{"formula": "ordered Hf0.5Ti0.5S0.25Se1.75", "sg": "P3m1", "xc": "HSE", "remark": "doubtful", "calculated smallest direct gap [eV]": 0.819}
{"formula": "YTaO4", "sg": "Cmc2_1", "expt.": "YTaO4 (C2/c): band gap 5.0 eV (transmittance)", "xc": "HSE", "calculated smallest direct gap [eV]": 5.303}
{"formula": "Pb5HgS6", "sg": "C2/m", "case": "(001) in-plane biaxial strain of -1.6%", "xc": "r²SCAN", "calculated smallest direct gap [eV]": 1.134}
{"formula": "MgZn4STe4", "sg": "I-4m2", "xc": "B3PW91", "calculated smallest direct gap [eV]": 2.600}
{"formula": "InGaO3", "sg": "Cmc2_1", "case": "(010) in-plane biaxial strain of +1%", "expt.": "unstrained InGaO3 (β-Ga2O3 type, C2/m): band gap 3.3 eV (approximate)", "xc": "HSE06+D3", "calculated smallest direct gap [eV]": 3.419, "energy relative to the unstrained cell [meV/atom]": 2.113, "mean in-plane stress, positive in tension [GPa]": 2.836}
{"formula": "RbInBiH", "sg": "P3m1", "xc": "SG4", "remark": "doubtful: the gap is so narrow that the bands may be crossed or inverted", "calculated smallest direct gap [eV]": 0.050}
{"formula": "K4Na2AsBi", "sg": "P-6m2", "xc": "HSE", "calculated smallest direct gap [eV]": 0.437, "hole mass (harmonic mean over directions) [m_e]": 0.379}
{"formula": "Sn2As2Se5", "sg": "P-3m1", "case": "shear strain of +1.5% between the [1-100] and [0001] directions", "xc": "mTASK", "calculated smallest direct gap [eV]": 0.534}